When S2Sc3Si [#164] is calculated with r2SCAN meta-GGA, the weighted surface energy γ̄ (Wulff shape) is 0.72 J m⁻², the proportion of the equilibrium particle surface occupied by the dominant facet type is 99 %, the flatness of the equilibrium crystal habit is 1, the Wulff shape elongation is 1.01, the sphericity (Wulff construction) is 0.81 and the formation energy E_f of 5 nm NPs is -1.525 eV/atom.

When ordered Ga0.5Al0.5N [#33] is calculated with r2SCAN+rVV10, the ρ_calc is 4.78 g/cc, the formation energy with respect to competing phases is 2 meV per atom and the E_coh per atom is 5.29 eV/atom.

We ran r2SCAN meta-GGA on a neutral Pd vacancy in Pd3Si [Pnma] and found that its change in total cell magnetization due to one vacancy is 0.00 μB.

We ran r2SCAN meta-GGA on HfGa26As27 [F-43m] and found that its heat of formation is -0.43 eV/atom.

We ran r2SCAN meta-GGA on Al2Cu9Y3(123) [#71] and found that its E_surf is 1.34 J m⁻².

We ran r2SCAN+rVV10 on Bi2STe2(0001) [#166] and found that its E_vac − E_VBM is 5.49 eV.

We ran HSE06 hybrid DFT on Mg3Ga2O6 [Pmc21] and found that its calculated lowest direct bandgap is 4.82 eV.

We ran r2SCAN meta-GGA on BaO7Rb2Ta2 [#139] and found that its G-modulus is 52 GPa and its elastic modulus (E) is 133 GPa.

When AlCuMg2Se4 [#82] is calculated with HSE06 hybrid DFT, the calculated electronic band gap is 2.70 eV.

We ran r2SCAN meta-GGA on LaO9Sb3 [#11] and found that its bulk modulus is 141 GPa.

When neutral V_Se in ErSe3Tl3 [#148] is calculated with r2SCAN meta-GGA (remark: 4f moments left out), the change in total cell magnetization due to one vacancy is 0.00 μB.

We ran r2SCAN+rVV10 on In2Se5 [#12] and found that its heat of formation is -0.43 eV/atom.

We ran r2SCAN+U+rVV10 on Ca2F6Mn(110) [#136] and found that its electron affinity (semilocal DFT) is 2.47 eV and its semilocal ionization energy is 6.60 eV.

We ran r2SCAN meta-GGA on hexagonal terbium manganite(21-30) and found that its E_surf is 1.01 J m⁻².

We ran r2SCAN meta-GGA on LuAlSi [Cmcm] and found that its volume is 18.4 Å^3/atom.

When Ga3N20O56Pd [#5] (pH: 7) is calculated with a Pourbaix diagram (r2SCAN+rVV10, with tabulated energies of ions and oxides), the Pourbaix decomposition energy at pH 7 and 1.23 V is 0.32 eV/atom, the fraction of atoms, not counting oxygen and hydrogen, that pass into solution or the gas phase at pH 7 and a potential of 1.23 V is 83 % and the PBR based on oxygen-containing solid products (pH 7, 1.23 V) is 0.1.

When LiNi6Ga6 [Immm] is calculated with r2SCAN meta-GGA, the G-modulus is 73 GPa and the elastic modulus (E) is 186 GPa.

We ran r2SCAN+rVV10 on AgAlTe4Zn2 [#121] and found that its heat of formation is -0.46 eV/atom.

We ran r2SCAN+rVV10 on AgSeY2 [#63] and found that its bulk modulus is 79 GPa.

We ran HSE06 hybrid DFT on Bi5O12Sm3 [#1] and found that its ρ_calc is 8.13 g/cc and its formation energy with respect to competing phases is 57 meV per atom.

We ran r2SCAN meta-GGA on the (100) surface of Hf4BN3 [Pm-3m] (remark: on the Hf2BN side of (100), next to B and Hf) and found that its activation barrier Ea for dissociative adsorption of N2(g) calculated with the r2SCAN functional is 1.03 eV and its N2 dissociated-state energy with the fragments next to each other (r2SCAN meta-GGA) is -2.85 eV.

When rock salt niobium monocarbide(100) is calculated with PET-MAD, on structures that it relaxed and DFT didn't (remark: on (100), O next to Nb, H to C and Nb), the energy barrier for dissociating gaseous H2O on the surface from a machine learning force field (MLFF), with structures optimised by the same model is 0.23 eV, the ΔE‡(H2O* dissociation, MLIP//MLIP) is 0.72 eV and the H2O dissociation TS energy from a machine-learning potential on structures it optimized is 0.23 eV.

When ordered Ga0.5Al0.5Sb0.5As0.5 [#160] is calculated with r2SCAN+rVV10, the net magnetization is 0.00 μ_B/atom.

When BiMgNa [#189] is calculated with r2SCAN+rVV10, the heat of formation is -0.45 eV/atom.

When Eu4H9 [#139] is calculated with HSE06 hybrid DFT, the heat of formation is -0.51 eV/atom.

We ran r2SCAN meta-GGA on gadolinium scandium aluminum garnet (Al3Gd3O12Sc2) (remark: the magnetic order is undecided) and found that its maximum magnetic moment on an individual atom is 6.89 μB, its μ0M is 0.00 T and its lowest energy among non-FM spin configurations, referenced to FM is 0.0 meV per magnetic atom. When it is measured, the ordered moment is 6.77 μB (powder, for Gd, field-saturated magnetisation per Gd at 2 K).

We ran r2SCAN+rVV10 on the (100) surface of Cs2Pb2Te3 [I213] and found that its E_surf is 0.21 J m⁻².

When the (211) surface of CuAlSnS4 [P4122] is calculated with r2SCAN meta-GGA (remark: may be polar), the E_surf is 0.60 J m⁻².

We ran r2SCAN meta-GGA on Rb2MgZnF6 [Fm-3m] and found that its calculated electronic band gap is 6.59 eV.

We ran DD-RSH-CAM with spin-orbit coupling on Ag3Na2P2Rb [#166] and found that its calculated lowest direct band-to-band transition energy minus band gap in DD-RSH-CAM is 0.07 eV.

We ran r2SCAN meta-GGA on BiSc2Te [#166] and found that its heat of formation is -1.07 eV/atom.

We ran r2SCAN+rVV10 on Sb2Sc5Si2 [#64] and found that its net magnetization is 0.00 μ_B/atom.